PBEsol predicts that AcCsTe<sub>2</sub> (P6<sub>3</sub>/mmc) has a bulk elastic modulus of 25 GPa. r²SCAN predicts that RbO2Cl (Cmcm) (+1% biaxial strain in the (001) plane) (remark: without LO-TO splitting) has a highest phonon wavenumber at q = 0 (without LO–TO splitting) of 828 cm^-1. r²SCAN predicts that InY<sub>2</sub>RbS<sub>4</sub> (P-6m2) (+1% equibiaxial strain in (11-20)) has a calculated minimum direct band gap of 2.701 eV. optB88-vdW predicts that Bi2SnSe5 (P1) has a calculated band gap E<sub>g</sub> of 0.80 eV. r²SCAN predicts that SeO2 (P212121) has an average volume per atom of 14.9 A^3/atom. Experimentally, SeO2 (P42/mbc) has a volume of 14.65 Å³/atom (173 K, diffraction). PBEsol gives YRbS<sub>2</sub> (R-3m) a lattice parameter a of 4.015 Å, a lattice parameter c of 22.67 Å, a volumetric mass density of 3.753 g/cc and a ⟨d<sub>NN</sub>⟩ of 2.875 Å. Measurements on YRbS2 (R-3m) find a = 4.044, c = 22.827 Å (302 K, diffraction). GFN1-xTB (tight binding) predicts that AlGa<sub>2</sub>P<sub>3</sub> (P3m1) (+2% equibiaxial strain in (0001)) has an average volume per atom of 22.8 A^3/atom. r²SCAN gives SnHgLi<sub>2</sub>SSe<sub>3</sub> (Cm) a speed of sound (shear waves, polycrystal) of 1.734 km s⁻¹ and an elastic-constant Debye temperature T<sub>D</sub> of 196.8 K. PBEsol predicts that Pb3SSeTe (#156) has an average volume per atom of 29.0 A^3/atom. mBEEF gives AuNi<sub>4</sub>Lu (F-43m) an average volume per atom of 13.3 A^3/atom. CAM-B3LYP+SOC gives Na<sub>2</sub>GeTeO<sub>6</sub> (R-3) (in the unit cell of Na<sub>2</sub>TiTeO<sub>6</sub>) a calculated minimum direct band gap of 4.926 eV. PBEsol predicts that rubidium dichloroiodide (R-3m) has a mean electronic dielectric constant ε<sub>∞</sub> of 3.482, a n<sub>∞</sub> (orientational average) of 1.866 and a n<sub>e</sub> − n<sub>o</sub> of 0.497. HISS predicts that AlZnRh<sub>2</sub> (Fm-3m) (under uniaxial strain of +2% in the [001] direction, other dimensions fixed) (remark: without LO-TO splitting) has a highest phonon wavenumber at q = 0 (without LO–TO splitting) of 296 cm^-1. HSE06 gives NaCa2CsCl6 (R3) a calculated minimum direct band gap of 6.576 eV. SCAN gives GaInCu<sub>2</sub>Ti<sub>2</sub> (P-6m2) an average DOS within approximately ±0.2 eV of the Fermi level of 0.833 states/eV per atom. r2SCAN+SOC predicts that trirutile Bi<sub>2</sub>MgO<sub>6</sub> ((001) biaxial strain, ε<sub>∥</sub> = +1%, ε<sub>⊥</sub> = 0) has an E(ε) − E(0) of 2.246 meV/atom and a mean in-plane normal stress in the tension-positive convention of 2.760 GPa.